First-principles data

HSE06 gives monoclinic LaNiO3 [C2/c] a calculated VBM–CBM gap of 0.00 eV. When LaNiO3 (R-3c) is measured, the band gap is 0 eV (a metal, no gap). PBEsol gives triclinic CuZn2P2O8 [P-1] a calculated largest spacing between adjacent energy levels near the Fermi level of 2.185 eV and a calculated gap between the highest occupied and lowest unoccupied levels of 0.790 eV. HSE06 predicts that a Cd(Sn) center in kesterite Cu2ZnSnSe4 [I-4] (1 in 4) has a calculated gap between the highest occupied and lowest unoccupied levels of 0.000 eV. r2SCAN gives tetragonal Pt3NiAl4 [P4/mmm] a density of states within about 0.4 eV of the Fermi energy of 0.357 states/eV per atom. r2SCAN predicts that a Co(Cr) center in trigonal CrTi2MoN4 [P3m1] (1 in 4) has a density of states within about 0.4 eV of the Fermi energy of 0.458 states/eV per atom, a spin polarisation near the Fermi level of 5.16 %, a total magnetization of the cell of 6.543 μ_B and a maximum local spin moment of 1.742 μ_B. TM predicts that a W(Sc) center in tetragonal SrScPt2In [I-4m2] (1 in 5) has a density of states within about 0.4 eV of the Fermi energy of 0.675 states/eV per atom. rMS-RPBEl predicts that cubic CrMn2Ni [Fm-3m] (remark: doubtful) has a calculated VBM–CBM gap of 0.00 eV. PET-OMAD-S (machine-learned potential) predicts that a neutral V(Ti) center in hexagonal Ti3N [P6322] (24-atom cell, N-rich) has a formation energy E_f of 1.87 eV. r2SCAN predicts that a neutral Rh(Zr) center in tetragonal Zr2TaRh [P4/mmm] (32-atom cell, from the pure elements) has a formation energy E_f of 0.01 eV. PBEsol predicts that the (100) tetragonal Co2AgCu surface [I4/mmm] (5.3 Å film) has a work function Φ of 4.62 eV. WC predicts that the (10-10) trigonal HfNiAuAl surface [P-3m1] (11.0 Å film) has a density of states within about 0.2 eV of the Fermi energy of 0.612 states/eV per atom. SCAN gives monoclinic Hf2PtSe4Te2 [Cm] an orientationally averaged effective hole mass (harmonic average) of 0.249 m_e. LDA gives Cl substituting for O (site 3 of 3) in LaO2 [P-1] (1 in 18) a density of states within about 0.4 eV of the Fermi energy of 0.580 states/eV per atom. r2SCAN+SOC predicts that the (010) monoclinic Zr2S3 surface [C2/m] (5.4 Å film) (remark: doubtful) has a work function Φ of 4.42 eV. SevenNet-l3i5 (machine-learned potential) predicts that V substituting for Al (next to 9 Al and 3 Mn) in gamma2-Mn5Al8 [R3m] (1 in 16) has a substitutional energy of -1.06 eV. HSE06 predicts that the (100) tetragonal MoCr4 surface [I4/m] (6.5 Å film) (remark: doubtful: it includes the strain energy of another functional's geometry) has a surface energy γ of 3.68 J m-2.